Calculated properties

ScZrRhCu (F-43m) by r²SCAN (remark: without LO-TO splitting) → highest zone-center phonon frequency 231 cm⁻¹
Ga2O3 (Pbcn), -1% uniaxial strain along [001] by GGA-PBEsol (remark: without LO-TO splitting) → highest zone-center phonon frequency 720 cm⁻¹ [expt.: Ga2O3 (C2/m): highest zone-centre phonon = 767 cm⁻¹ (at room temperature, by Raman scattering, on a single crystal)]